{"compound": "V₃Ga", "space_group": "No. 65", "system": "(010) surface plane, 6.2 Å thick", "method": "r2SCAN+rVV10", "electron work function [eV]": 4.71}
{"compound": "GaS", "space_group": "No. 186", "system": "2D slab, number of layers: 3", "method": "HSE06@PBE", "E_vac − E_VBM [eV]": 6.24, "experimental value": "GaS (P63/mmc): ionisation energy = 6.5 eV (ultraviolet photoemission in ultrahigh vacuum)"}
{"compound": "Pb9Cd3SeS5Te6", "space_group": "Cm", "method": "r²SCAN", "mean atomic volume [Å³ per atom]": 29.2}
{"compound": "B1 YN", "system": "(001) surface plane, 9.7 Å thick", "method": "GGA-PBEsol", "E_vac − E_VBM [eV]": 3.22}
{"compound": "Hf2CSn MAX phase", "space_group": "P63/mmc", "method": "r²SCAN", "lattice parameter a [angstrom]": 3.331, "length of lattice vector c [angstrom]": 14.37, "experimental value": "a = 3.32, c = 14.39 Å (211 MAX phase)"}
{"compound": "YInGa₃Al₃N₈", "space_group": "No. 6", "method": "optB88-vdW", "remark": "doubtful: it includes the strain energy of another functional's geometry", "energy relative to the composition-weighted average of In₂Ga₃Al₃N₈ and Y₂Ga₃Al₃N₈ in their Pm forms [meV atom⁻¹]": 0.796}
{"compound": "InSb", "system": "(110) surface plane, 11.7 Å thick", "method": "r²SCAN", "CBM depth below vacuum [eV]": 3.90, "experimental value": "electron affinity = 4.59 eV (single crystal, (110) face, photoelectric threshold minus gap)"}
{"compound": "TiTaSi₂", "space_group": "No. 187", "method": "GGA-PBEsol", "Debye temperature from elastic constants [K]": 393.4}
{"compound": "CaZn2Sb2", "space_group": "P-3m1", "system": "Sr substituting for Ca, 1 in 6", "method": "PET-OMAD-S (machine-learned potential)", "substitution energy E_sub [eV]": -0.11}
{"compound": "MoC", "system": "(11-20) film, about 7 Å thick, with Ge for the outermost C", "method": "GGA-PBEsol", "avg. NN distance rNN [angstrom]": 2.250, "geometric thickness (center to center of the outermost atoms) [angstrom]": 7.251, "distance from a substituted site to the nearest host atom in the film [angstrom]": 2.677}
{"compound": "CoNiSi2", "space_group": "Pmm2", "system": "(110) surface, 8.6 Å film", "method": "GGA-PBEsol", "specific surface energy [J/m²]": 1.50}
{"compound": "Si3Ge", "space_group": "P-4m2", "method": "SCAN", "mean atomic volume [Å³ per atom]": 20.6}
{"compound": "Na2LiTe3", "space_group": "Cmcm", "system": "(100) surface, 7.0 Å film", "method": "GGA-PBE", "density of states within about 0.2 eV of the Fermi energy [states/eV per atom]": 0.316}
{"compound": "ordered In₀.₅Al₀.₁₂₅Ga₀.₃₇₅N", "space_group": "No. 6", "method": "LDA", "calculated band gap [eV]": 0.75}
{"compound": "Li₃Ga₂AlS₅O", "space_group": "No. 8", "method": "GGA-PBEsol", "mean atomic volume [Å³ per atom]": 15.0}
{"compound": "NiFe", "space_group": "R-3m", "system": "(11-20) surface, 7.4 Å film", "method": "GGA-PBEsol", "specific surface energy [J/m²]": 2.62}
{"compound": "TiTaW₂", "space_group": "No. 47", "system": "substitutional Hf impurity at the Ta site, sublattice concentration 1/8", "method": "GGA-PBEsol", "lattice parameter a [angstrom]": 3.173, "b-axis length [angstrom]": 4.488, "length of lattice vector c [angstrom]": 4.533, "avg. dopant–NN distance (8 neighbors) [angstrom]": 2.788, "relative change in mean atomic volume [%]": 0.491}
{"compound": "ordered W₀.₇₅Mo₀.₂₅Si₂", "space_group": "No. 65", "method": "r²SCAN", "remark": "doubtful: it includes the strain energy of another functional's geometry", "formation enthalpy [eV/atom]": -0.34}
{"compound": "SnGeSi₄", "space_group": "No. 2", "method": "GFN1-xTB (tight binding)", "max. Γ phonon freq. (computed cell) [1/cm]": 470.4, "energy relative to the composition-weighted average of GeSi₂ and SnSi₂ in their C2/m forms [meV atom⁻¹]": -63.57}
{"compound": "MgTi₂P₂O₁₀", "space_group": "No. 14", "system": "neutral missing P atom, cell size N_atoms = 30", "method": "GGA-PBEsol", "avg. 1NN radial relaxation around the defect (+ outward, − inward) [angstrom]": 0.013, "largest displacement magnitude among host-lattice atoms [angstrom]": 1.101}
{"compound": "TiP-type ZrAs", "system": "(112̄0) surface plane, 3.8 Å thick", "method": "GGA-PBEsol", "avg. NN distance rNN [angstrom]": 2.620, "film thickness (nucleus to nucleus) [angstrom]": 2.551, "minimum nearest-neighbour distance [angstrom]": 2.620}
{"compound": "CaGaGeH", "space_group": "No. 156", "method": "rev-vdW-DF2", "calculated largest gap near EF [eV]": 0.475, "calculated energy gap between occupied and unoccupied states [eV]": 0.475}
{"compound": "InGaAlAs₃", "space_group": "No. 44", "system": "(100) surface plane, 6.2 Å thick", "method": "HSE06@PBE", "calculated band gap [eV]": 0.73}
{"compound": "HfZrO4", "space_group": "Pc", "system": "(010) surface, 5.3 Å film", "method": "GGA-PBE", "specific surface energy [J/m²]": 1.02}
{"compound": "GeSc₂SeTe₃", "space_group": "No. 44", "system": "(100) surface plane, 8.7 Å thick", "method": "GGA-PBE", "specific surface energy [J/m²]": 0.19}
{"compound": "LaSeBr", "space_group": "Pnma", "system": "(010) surface, 4.5 Å film", "method": "PET-MAD-S 1.6 (machine-learned potential)", "specific surface energy [J/m²]": 0.19}
{"compound": "ZrTi₅N₆", "space_group": "No. 12", "system": "neutral missing Ti atom (site 2 of 3), pure-element reservoirs, 36-atom supercell", "method": "r²SCAN", "remark": "doubtful: it includes the strain energy of another functional's geometry", "ΔEf [eV]": 3.39}
{"compound": "Pt₅Rh₃", "space_group": "No. 139", "system": "neutral missing Rh atom (next to 10 Pt and 2 Rh), Pt-rich environment, 32 atoms per supercell", "method": "r²SCAN", "ΔEf [eV]": 0.78}
{"compound": "PbSiGe₂", "space_group": "No. 160", "method": "PET-MAD-S 1.6 (machine-learned potential)", "polycrystalline shear modulus in the Voigt-Reuss-Hill approximation [GPa]": 28.05, "Young's modulus E in the Hill approximation [GPa]": 71.92, "second-order elastic constant C11 [GPa]": 92.50, "second-order elastic constant C12 [GPa]": 35.67, "second-order elastic constant C13 [GPa]": 32.74, "second-order elastic constant C33 [GPa]": 108.7}
{"compound": "CsRbFCl", "space_group": "No. 99", "system": "(110) surface plane, 6.3 Å thick", "method": "LDA", "E_vac − E_VBM [eV]": 5.93}
{"compound": "alpha-quartz SiO₂", "system": "(0001) surface plane, 7.3 Å thick", "method": "GGA-PBE", "specific surface energy [J/m²]": 2.21, "experimental value": "SiO2 (quartz, P3121): mean surface energy = 0.78 J/m² (powder)"}
{"compound": "GaN", "system": "neutral missing N atom, cell size N_atoms = 36", "method": "GGA-PBEsol", "remark": "doubtful", "total spin moment per cell [μ_B]": 0.408, "largest single-site spin moment (m_max) [μ_B]": 0.012}